{"formula": "Sr4BiSb", "sg": "Cmmm", "xc": "DFT-PBEsol", "density [g cm⁻³]": 5.086, "average nearest-neighbor distance [angstrom]": 3.364, "a-axis length [angstrom]": 7.086, "unit cell dimension b [angstrom]": 17.76, "length of lattice vector c [angstrom]": 7.070}
{"formula": "rutile (O2Ti)", "expt.": "density = 4.25 g/cm³ (rutile, synthetic), a = 4.596, c = 2.96 Å (rutile, powder, 295 K, Guinier X-ray diffraction)", "xc": "DFT (LDA)", "density [g cm⁻³]": 4.396, "average nearest-neighbor distance [angstrom]": 1.928, "a-axis length [angstrom]": 4.548, "length of lattice vector c [angstrom]": 2.917, "average of the 6 shortest interatomic distances from the Ti site [angstrom]": 1.937}
{"formula": "MnRu", "sg": "Pm-3m, #221", "xc": "DFT-PBEsol", "density [g cm⁻³]": 10.05, "average nearest-neighbor distance [angstrom]": 2.558, "a-axis length [angstrom]": 2.954, "average of the 8 shortest interatomic distances from the Ru site [angstrom]": 2.558}
{"formula": "Ge7S3Se4", "sg": "R3m, #160", "case": "R3m order with 43% unlike pairs", "xc": "DFT-PBEsol", "density [g cm⁻³]": 5.248, "average nearest-neighbor distance [angstrom]": 2.613, "a-axis length [angstrom]": 3.852, "length of lattice vector c [angstrom]": 67.99}
{"formula": "F3MgNa", "sg": "Cmcm, #63", "expt.": "F3MgNa (orthorhombic perovskite (neighborite), Pnma): density = 3.06 g/cm³", "xc": "DFT-PBEsol", "density [g cm⁻³]": 3.135, "average nearest-neighbor distance [angstrom]": 2.049, "a-axis length [angstrom]": 2.998, "unit cell dimension b [angstrom]": 10.04, "length of lattice vector c [angstrom]": 7.344, "minimum Mg–neighbor distance d_min [angstrom]": 1.971}
{"formula": "AsAu2P2Sc", "sg": "P-6m2, #187", "xc": "PBE+D3(BJ)", "density [g cm⁻³]": 7.392, "average nearest-neighbor distance [angstrom]": 2.406, "a-axis length [angstrom]": 4.356, "length of lattice vector c [angstrom]": 7.872, "average of the 4 shortest interatomic distances from the Au site [angstrom]": 2.542}
{"formula": "Al3O6Y", "sg": "R3, #146", "xc": "DFT-PBEsol", "density [g cm⁻³]": 4.594, "average nearest-neighbor distance [angstrom]": 1.906, "a-axis length [angstrom]": 5.025, "length of lattice vector c [angstrom]": 13.18, "average of the 6 shortest interatomic distances from the Y site [angstrom]": 2.294}
{"formula": "Mg14SnZr", "sg": "Amm2, #38", "xc": "DFT-PBE", "density [g cm⁻³]": 2.520, "average nearest-neighbor distance [angstrom]": 3.101, "a-axis length [angstrom]": 10.38, "unit cell dimension b [angstrom]": 6.236, "length of lattice vector c [angstrom]": 11.20, "average of the 12 shortest interatomic distances from the Zr site [angstrom]": 3.172}
{"formula": "AlB4InIr4", "sg": "C2/m, #12", "xc": "DFT-PBEsol", "density [g cm⁻³]": 13.46, "average nearest-neighbor distance [angstrom]": 2.243, "a-axis length [angstrom]": 12.72, "unit cell dimension b [angstrom]": 2.923, "length of lattice vector c [angstrom]": 6.553, "β (conventional cell) [°]": 105.1}
{"formula": "CeNi4Zr", "sg": "F-43m, #216", "case": "-1% biaxial strain in the (001) plane", "xc": "DFT-PBEsol", "density [g cm⁻³]": 9.211, "average nearest-neighbor distance [angstrom]": 2.578, "shortest bond length from Zr to its first coordination sphere [angstrom]": 2.867, "longest Zr–X distance (X = first-shell neighbor) [angstrom]": 3.011, "lattice strain perpendicular to the (001) planes [%]": 1.129}
{"formula": "O4SnZr", "sg": "Cmmm, #65", "xc": "DFT-PBE", "density [g cm⁻³]": 5.877, "average nearest-neighbor distance [angstrom]": 2.102, "a-axis length [angstrom]": 6.878, "unit cell dimension b [angstrom]": 6.943, "length of lattice vector c [angstrom]": 3.242, "average of the 6 shortest interatomic distances from the Zr site [angstrom]": 2.111}
{"formula": "Co2MgO4", "sg": "Pmmn, #59", "xc": "DFT-r2SCAN", "density [g cm⁻³]": 5.162, "average nearest-neighbor distance [angstrom]": 1.909, "a-axis length [angstrom]": 5.551, "unit cell dimension b [angstrom]": 9.930, "length of lattice vector c [angstrom]": 4.813, "average of the 6 shortest interatomic distances from the Mg site [angstrom]": 2.140}
{"formula": "Mg2CuCd", "sg": "Fm-3m", "xc": "DFT-PBEsol", "density [g cm⁻³]": 5.303, "average nearest-neighbor distance [angstrom]": 2.837, "a-axis length [angstrom]": 6.552, "average of the 8 shortest interatomic distances from the Cu site [angstrom]": 2.837}
{"formula": "C3Sn", "sg": "R3m", "xc": "DFT-PBE", "density [g cm⁻³]": 5.792, "average nearest-neighbor distance [angstrom]": 1.724, "a-axis length [angstrom]": 3.139, "length of lattice vector c [angstrom]": 15.60, "average of the 4 shortest interatomic distances from the C site [angstrom]": 1.891}
{"formula": "NbSe5Ta", "sg": "I4mm, #107", "case": "at 8 GPa", "xc": "DFT-PBEsol", "density [g cm⁻³]": 6.508, "average nearest-neighbor distance [angstrom]": 2.451, "shortest bond length from Nb to its first coordination sphere [angstrom]": 2.445, "longest Nb–X distance (X = first-shell neighbor) [angstrom]": 2.501, "(V − V0)/V0 [%]": -37.32}
{"formula": "rock-salt CSi", "sg": "Fm-3m, #225", "expt.": "CSi (phase not stated): density = 3.211 g/cm³ (black abrasive grain, 98.7% CSi)", "xc": "DFT-r2SCAN", "density [g cm⁻³]": 4.074, "average nearest-neighbor distance [angstrom]": 2.014, "a-axis length [angstrom]": 4.028, "minimum Si–neighbor distance d_min [angstrom]": 2.014}
{"formula": "AgAuF4", "sg": "I4/mcm, #140", "expt.": "a = 5.791, c = 10.817 Å (diffraction)", "xc": "DFT-PBE", "density [g cm⁻³]": 6.644, "average nearest-neighbor distance [angstrom]": 2.077, "a-axis length [angstrom]": 5.899, "length of lattice vector c [angstrom]": 10.94, "average of the 8 shortest interatomic distances from the Ag site [angstrom]": 2.572}
{"formula": "RbW2O6", "sg": "Fd-3m", "case": "+1.6% biaxial strain in the (001) plane", "xc": "DFT (LDA)", "density [g cm⁻³]": 6.665, "average nearest-neighbor distance [angstrom]": 2.062, "shortest bond length from O to its first coordination sphere [angstrom]": 1.917, "longest O–X distance (X = first-shell neighbor) [angstrom]": 1.938, "lattice strain perpendicular to the (001) planes [%]": -1.203}
{"formula": "Bi2MgPb", "sg": "P4/mmm, #123", "xc": "DFT-PBEsol", "density [g cm⁻³]": 9.560, "average nearest-neighbor distance [angstrom]": 3.266, "a-axis length [angstrom]": 4.024, "length of lattice vector c [angstrom]": 6.968, "average of the 14 shortest interatomic distances from the Mg site [angstrom]": 3.512}
{"formula": "In2Pd", "sg": "Immm, #71", "xc": "DFT-PBEsol", "density [g cm⁻³]": 9.646, "average nearest-neighbor distance [angstrom]": 2.851, "a-axis length [angstrom]": 3.602, "unit cell dimension b [angstrom]": 3.651, "length of lattice vector c [angstrom]": 8.798, "average of the 12 shortest interatomic distances from the Pd site [angstrom]": 3.049}
{"formula": "In2GaSb3", "sg": "Imm2", "xc": "DFT-PBEsol", "density [g cm⁻³]": 5.656, "average nearest-neighbor distance [angstrom]": 2.708, "a-axis length [angstrom]": 4.510, "unit cell dimension b [angstrom]": 13.54, "length of lattice vector c [angstrom]": 6.392, "average of the 4 shortest interatomic distances from the Sb site [angstrom]": 2.766}
{"formula": "Mo6PtAl", "sg": "Pm-3", "case": "-1.5% uniaxial strain along [110]", "xc": "DFT-PBEsol", "density [g cm⁻³]": 11.04, "average nearest-neighbor distance [angstrom]": 2.501, "shortest bond length from Mo to its first coordination sphere [angstrom]": 2.417, "longest Mo–X distance (X = first-shell neighbor) [angstrom]": 3.051, "mean lateral strain ε_lat [%]": 0.475}
{"formula": "ordered AlTe0.5Se0.5", "sg": "Cm, #8", "xc": "PBE+D3(BJ)", "density [g cm⁻³]": 3.911, "average nearest-neighbor distance [angstrom]": 2.523, "a-axis length [angstrom]": 20.20, "unit cell dimension b [angstrom]": 3.905, "length of lattice vector c [angstrom]": 8.676, "β (conventional cell) [°]": 104.1}
{"formula": "InN5Sc2Y2", "sg": "Cm, #8", "xc": "DFT-PBEsol", "density [g cm⁻³]": 5.899, "average nearest-neighbor distance [angstrom]": 2.276}
{"formula": "BiCs2F6Rb", "sg": "Fm-3m, #225", "expt.": "a = 9.72 Å (diffraction)", "xc": "DFT (LDA)", "density [g cm⁻³]": 5.139, "average nearest-neighbor distance [angstrom]": 2.486, "a-axis length [angstrom]": 9.552, "average of the 6 shortest interatomic distances from the Rb site [angstrom]": 2.556}
{"formula": "B4Ta3V", "sg": "Pm, #6", "xc": "DFT-PBE", "density [g cm⁻³]": 12.18, "average nearest-neighbor distance [angstrom]": 2.109, "a-axis length [angstrom]": 4.601, "unit cell dimension b [angstrom]": 3.124, "length of lattice vector c [angstrom]": 6.041, "β (conventional cell) [°]": 90.60}
{"formula": "cubic GaSb", "expt.": "density = 5.619 g/cm³ (single crystal, 293 K), a = 6.096 Å (zincblende, 298 K)", "xc": "DFT-PBE", "density [g cm⁻³]": 5.286, "average nearest-neighbor distance [angstrom]": 2.693, "a-axis length [angstrom]": 6.220, "average of the 4 shortest interatomic distances from the Ga site [angstrom]": 2.693}
{"formula": "Cu4HN", "sg": "P-43m, #215", "case": "+1.2% biaxial strain in the (001) plane", "xc": "DFT-PBEsol", "density [g cm⁻³]": 7.004, "average nearest-neighbor distance [angstrom]": 1.659, "shortest bond length from N to its first coordination sphere [angstrom]": 1.839, "longest N–X distance (X = first-shell neighbor) [angstrom]": 1.839, "lattice strain perpendicular to the (001) planes [%]": -2.068}
{"formula": "AlGa3O6", "sg": "Cm", "xc": "DFT-PBE", "density [g cm⁻³]": 5.204, "average nearest-neighbor distance [angstrom]": 1.878, "a-axis length [angstrom]": 12.31, "unit cell dimension b [angstrom]": 3.040, "length of lattice vector c [angstrom]": 5.838, "β (conventional cell) [°]": 104.0}
{"formula": "LiSi", "sg": "Fd-3m, #227", "expt.": "LiSi (I41/a): density = 1.852 g/cm³", "xc": "DFT-PBEsol", "density [g cm⁻³]": 1.979, "a-axis length [angstrom]": 6.172, "average of the 8 shortest interatomic distances from the Si site [angstrom]": 2.672}
{"formula": "O8SiSn2Zr", "sg": "C2/m, #12", "xc": "DFT-PBE", "density [g cm⁻³]": 5.859, "average nearest-neighbor distance [angstrom]": 1.923, "a-axis length [angstrom]": 9.228, "unit cell dimension b [angstrom]": 6.273, "length of lattice vector c [angstrom]": 4.747, "β (conventional cell) [°]": 90.78}
{"formula": "chalcopyrite ZnSiP2", "sg": "I-42d", "expt.": "density = 3.35 g/cm³ (298 K, pycnometry), a = 5.4, c = 10.441 Å (chalcopyrite, 298 K)", "xc": "DFT-r2SCAN", "density [g cm⁻³]": 3.418, "average nearest-neighbor distance [angstrom]": 2.280, "a-axis length [angstrom]": 5.374, "length of lattice vector c [angstrom]": 10.46, "average of the 4 shortest interatomic distances from the Si site [angstrom]": 2.253}